DFT results

Q: What does PET-OMat-S (machine-learned potential) give for Pb4CdHgS4Se2 in P1?
A: The atomic volume is 28.1 A^3/atom.

Task: estimate the r2SCAN+rVV10 result for Hg4MgS4Se in R3m.
Answer: atomic volume 25.6 A^3/atom

Q: What does r2SCAN+rVV10 give for palladium platinum nickel silicide (PdPtNiSi3) in R3m?
A: The atomic volume is 14.7 A^3/atom.

Task: estimate the GFN1-xTB (tight binding) result for zirconium titanium sulfide (ZrTi3S8) in R-3m (at a pressure of 1.5 GPa).
Answer: atomic volume 18.8 A^3/atom

Q: What does PBEsol give for molybdenum tin oxide (MoSnO4) in P213?
A: The atomic volume is 16.0 A^3/atom.

Task: estimate the HSE06 result for titanium gold boride (TiAuB) in Cmcm.
Answer: atomic volume 12.5 A^3/atom

Task: estimate the SG4 result for barium lead hafnium oxide (BaPbHf2O6) in Imm2.
Answer: atomic volume 14.2 A^3/atom

Q: What does PBEsol give for YSi2 in P6/mmm?
A: The atomic volume is 18.6 A^3/atom.
In experiments on it, the volume is 17.71 Å³/atom (diffraction).

Q: What does HISS give for TaAlCu4 intermetallic in F-43m?
A: The atomic volume is 13.3 A^3/atom.

Task: estimate the PET-OMat-S+D3(BJ) (machine-learned potential) result for NaAg2ScCl6 in R-3 (-2% uniaxial strain along [1-100]).
Answer: atomic volume 23.3 A^3/atom

Task: estimate the MS-B86bl result for tantalum gallium germanide (Ta4GaGe) in I422.
Answer: atomic volume 16.6 A^3/atom

Q: What does HSE06 give for MgTaCo2 intermetallic in P4/mmm (remark: doubtful)?
A: The atomic volume is 15.1 A^3/atom.

Q: What does HSE06 give for ZrAuGa intermetallic in F-43m?
A: The atomic volume is 20.4 A^3/atom.

Task: estimate the r²SCAN result for Ag2CdGeO4 in I-4.
Answer: atomic volume 15.0 A^3/atom

Q: What does rVV10 give for tin bromide (SnBr2) in C2/m (uniaxially strained by +0.75% along [100])?
A: The atomic volume is 32.1 A^3/atom.

Task: estimate the MS-PBEl result for iridium silicide (Ir3Si2) in P-3m1.
Answer: atomic volume 14.0 A^3/atom

Task: estimate the PBEsol result for CdCN2 in I-4m2.
Answer: atomic volume 16.6 A^3/atom
In experiments on CdCN2 (R-3m), the volume is 13.10 Å³/atom (diffraction).

Q: What does r²SCAN give for Y2CoAl3 intermetallic in Cm?
A: The atomic volume is 19.8 A^3/atom.

Q: What does vdW-DF-cx give for NbAu4 intermetallic in I4/m (uniaxially strained by -0.8% along [001])?
A: The atomic volume is 17.2 A^3/atom.

Task: estimate the r2SCANh result for Ba2TlTaO6 in Fm-3m (+0.8% uniaxial strain along [001]).
Answer: atomic volume 14.9 A^3/atom

Q: What does PET-OMAD-S (machine-learned potential) give for strontium sulfide (SrS2) in I4/mcm?
A: The atomic volume is 23.0 A^3/atom.

Task: estimate the PET-MAD-S 1.6 (machine-learned potential) result for barium calcium bismuth fluoride (BaCaBiF) in P4/nmm.
Answer: atomic volume 30.5 A^3/atom

Q: What does HISS give for ZrTaFe2 in P4/mmm (remark: doubtful)?
A: The atomic volume is 17.1 A^3/atom.

Q: What does OFR2 give for chromium tungsten antimonide (CrWSb4) in I422?
A: The atomic volume is 20.5 A^3/atom.